Computed values

Formula  Space group  System  Theory  Remark  Result  expt.
ScMn2In4  I4/mmm, tetragonal  -  PBEsol  -  volume 19.2 Å³/atom  -
SnGe12Pb3  Pm, monoclinic  -  r2SCAN  -  density of states within about 0.4 eV of the Fermi level 0.086 states/eV per atom  -
C2H4N2Se2  P21/c, monoclinic  external pressure of 1 GPa  rVV10  -  mean electron mass 1.27 m_e  -
MgMnSi  P4/nmm, tetragonal  +1.2% strain applied along the [001] axis  LDA  -  density of states within about 0.2 eV of the Fermi level 0.487 states/eV per atom; spin polarisation near the Fermi level -16.79 %; largest spin moment on one atom 2.107 μB  -
In2AlP2As  Cm, monoclinic  -  PBEsol  -  energy of formation -0.30 eV/atom  -
HfV2N3  P21/m, monoclinic  -  HSE06  -  energy of formation -1.33 eV/atom  -
Ti4Pd  I4/mmm  -  PBEsol  -  energy of formation -0.24 eV/atom  -
Ba3In2Bi4  C2/m, monoclinic  +1.5% strain applied along the [001] axis  r2SCAN  -  density of states within about 0.2 eV of the Fermi level 0.135 states/eV per atom; energy relative to the unstrained cell 0.678 meV/atom; uniaxial stress, positive in tension 0.438 GPa  -
Rh3Co  Pm-3m, cubic  +1.5% strain applied along the [110] axis  r2SCAN  -  net moment 0.94 μB/atom  -
CsMoTeO6  P312, trigonal  -  AM05+SOC  -  density of states within about 0.2 eV of the Fermi level 0.201 states/eV per atom  -
AgInSiSe4  I-4, tetragonal  -  WC  -  energy of formation -0.40 eV/atom  -
TiSnS2Te2  P-3m1, trigonal  -  rev-vdW-DF2  doubtful: it relaxed to a cell whose proportions differ from the given one's by over 8%  volume 24.4 Å³/atom  -
WTe3  Cmcm, orthorhombic  +5.4% shear deformation between [001] and [100]  LDA  -  density of states within about 0.2 eV of the Fermi level 0.407 states/eV per atom; energy relative to the unstrained cell 13.62 meV/atom; shear stress 3.291 GPa  -
As4Se2S3  C2/c, monoclinic  -3.6% uniaxial deformation along [100], cell otherwise fixed  r2SCAN+D3(BJ)  -  onset of strong absorption (10 per μm) 1.789 eV; reflectance at 589 nm 37.06 %; refractive index at 589 nm 3.874; refractive index at 193 nm 1.953; extinction coefficient at 193 nm 1.831  -
Ti4Ru2NiAl9  P4mm, tetragonal  +2% strain applied along the [001] axis  HISS  -  calculated band gap 0.00 eV  -
CoAgCu6  P2/m, monoclinic  -  SevenNet-l3i5 (machine-learned potential)  -  energy of formation 0.13 eV/atom  -
CuMg5  P4/mmm, tetragonal  -  HSE06  doubtful  density of states within about 0.2 eV of the Fermi level 0.326 states/eV per atom  -
NiAl7  I4/mmm, tetragonal  -  LAK  doubtful  density of states within about 0.2 eV of the Fermi level 0.299 states/eV per atom  -
Fe6GaMg  P4/mmm  -  PBEsol  -  volume 12.1 Å³/atom  -
Ni5Si  Pmmn, orthorhombic  NSP calculation  PBEsol  -  density of states within about 0.4 eV of the Fermi level 1.251 states/eV per atom; energy relative to the ferromagnetic start 0.10 meV per Ni atom  -
KYCl2Br2  R3m  -  HSE06@PBE  -  calculated band gap 5.56 eV  -
Hf2TaWS8  P3m1, trigonal  -  r2SCAN+rVV10  -  density of states within about 0.4 eV of the Fermi level 0.296 states/eV per atom; shear modulus (Hill average) 31.43 GPa; Young's modulus (Hill average) 76.01 GPa; elastic constant C11 163.1 GPa; elastic constant C12 32.79 GPa; elastic constant C13 10.26 GPa  -
Hf4Co3Au  Pm, monoclinic  -  BEEF-vdW  -  density of states within about 0.2 eV of the Fermi level 0.717 states/eV per atom  -
orthorhombic antiperovskite Ca3SiO  Pnma, orthorhombic  -0.75% strain applied along the [100] axis  r2SCAN  -  calculated band gap 0.32 eV  unstrained Ca3SiO (Pnma): band gap = 0.87 eV (powder, diffuse reflectance)